At the r²SCAN level, Ti2Mo2CN (100) (space group Imm2, no. 44) (film 4.2 angstroms in thickness) (remark: doubtful: it includes the strain energy of another functional's geometry) shows a surface formation energy of 2.1 J m⁻².
According to GGA-PBEsol, CrFeNiCu (110) (space group P4mm, no. 99) (film 5.2 angstroms in thickness) (remark: doubtful) has a net spin moment of 1.2 μ_B/atom.
According to GGA-PBE, the neutral Bi_In defect (site 1 of 2) in InAlAsBi (space group Pm, no. 6) (32-atom simulation cell, with respect to the elemental phases) has a formation energy of 0.8 eV.
According to GGA-PBE, WMoCuAl5 (space group P4/mmm) has a cell parameter a of 3.779 Å and a lattice parameter c of 8.291 Å.
According to AM05, Ni3Al4 (001) (space group C2/m, no. 12) (film 9.0 angstroms in thickness) (remark: doubtful: it includes the strain energy of another functional's geometry) has a surface formation energy of 1.8 J m⁻².
At the GGA-PBE level, PtNiGeSi (110) (space group P4mm, no. 99) (film 7.1 angstroms in thickness) shows a work function of 4.7 eV.
According to LDA, Cu2Al5 (010) (space group P-1, no. 2) (film 5.7 angstroms in thickness) has a DOS within ~0.2 eV of EF of 0.429 states/eV per atom.
At the PBE+D3(BJ) level, the neutral Zn_In defect in spinel zinc thioindate (periodic cell with 28 atoms) shows a total spin moment ms of the cell of 0.965 Bohr magnetons and a largest on-site spin moment of 0.115 Bohr magnetons.
At the GGA-PBEsol level, a neutral O interstitial in Pt5Rh3 (space group I4/mmm) (32-atom cell) shows a maximum displacement of a host atom from its unrelaxed position of 0.265 Å.
According to MACE-MPA-0 (machine-learned potential), BeZn2S3 (11-20) (space group P3m1, no. 156) (film 3.7 angstroms in thickness) has a surface formation energy of 0.3 J m⁻².
According to PBEsol+D3, Zn5SSe4 (space group Cm, no. 8) has a calculated largest gap near EF of 1.515 eV and a calculated HOMO-LUMO energy gap ΔEHL of 1.515 eV. In experiments on ZnS0.2Se0.8 (P63mc), the band gap is 2.84 eV (nanostructure, UV-vis absorption edge).
According to HSE06+D3(BJ)-ATM, the (11-20) surface of InGaZnO4 (space group R3m) (5.0 Å film) has a calculated Eg of 2.6 eV. In experiments on bulk InGaZnO4 (R-3m), the band gap is 3.27 eV (powder, optical gap).